{"compound": "Zn₂HgSeTe₂", "space_group": "P3m1", "method": "r²SCAN", "calculated direct band gap [eV]": 0.189}
{"compound": "In₄Co₃FeTi₈", "space_group": "P1", "system": "pressurized to 12 GPa", "method": "HSE06", "average DOS within approximately ±0.4 eV of the Fermi level [states/eV per atom]": 0.477}
{"compound": "spinel Sc₂MgS₄", "system": "+3% [001] uniaxial strain, lateral dimensions fixed", "method": "PBEsol", "static dielectric constant κ": 16.4}
{"compound": "CuLi₂Sr", "space_group": "Cmcm", "method": "PBEsol", "E_f [eV atom⁻¹]": 0.02}
{"compound": "ordered KTa₀.₇₅Nb₀.₂₅O₃", "space_group": "Im3̄m", "method": "r2SCAN+rVV10", "calculated direct band gap [eV]": 2.438}
{"compound": "Ti₃Sr₂BaO₉", "space_group": "P4/mmm", "system": "under biaxial strain of +2% in the (100) plane", "method": "PBEsol", "volume [Å³ per atom]": 12.4}
{"compound": "AgSr₂LiP₂", "space_group": "Amm2", "method": "WC", "remark": "doubtful: it includes the strain energy of another functional's geometry", "E_f [eV atom⁻¹]": -0.90}
{"compound": "Rb₃SbF₆", "space_group": "R3", "system": "under biaxial strain of -1% in the (0001) plane", "method": "r²SCAN", "CBM effective mass [m0]": 1.95}
{"compound": "Zn₄CuCaBaGe₃", "space_group": "P4̄m2", "system": "under biaxial strain of -3% in the (001) plane", "method": "HSE06", "calculated E_gap [eV]": 0.00}
{"compound": "ZnCN2", "space_group": "R-3m", "method": "WC", "E_f [eV atom⁻¹]": -0.11}
{"compound": "Sc₂O₃", "space_group": "R3m", "method": "AM05", "remark": "doubtful: it includes the strain energy of another functional's geometry", "E − E(C2/m) [meV atom⁻¹]": 64.56}
{"compound": "Pd₄Co₃Fe₃", "space_group": "P3m1", "method": "HSE06", "magnetic moment [μ_B/atom]": 1.72}
{"compound": "CaO₂", "space_group": "I4/mmm", "system": "pressurized to 4 GPa", "method": "AM05", "volume [Å³ per atom]": 11.6}
{"compound": "In₆AgCuNi₄", "space_group": "P2/m", "system": "under uniaxial strain of +0.8% in the [100] direction", "method": "PBEsol", "volume [Å³ per atom]": 17.9}
{"compound": "Co2B", "space_group": "P63/mmc", "method": "PBEsol", "second-order elastic constant C13 [GPa]": 232.9, "second-order elastic constant C33 [GPa]": 474.9, "second-order elastic constant C44 [GPa]": 127.5, "highest spin magnetic moment among all atomic sites [μB]": 0.749, "ν_VRH": 0.315, "polycrystalline P-wave velocity [km s⁻¹]": 7.052, "measured": "Co2B (tetragonal I4/mcm): ordered moment = 0.76 μB (for Co, magnetization)"}
{"compound": "HT-CuCN", "space_group": "R3m", "system": "at the lattice parameters of AgCN", "method": "r2SCAN+rVV10", "CBM effective mass [m0]": 0.70}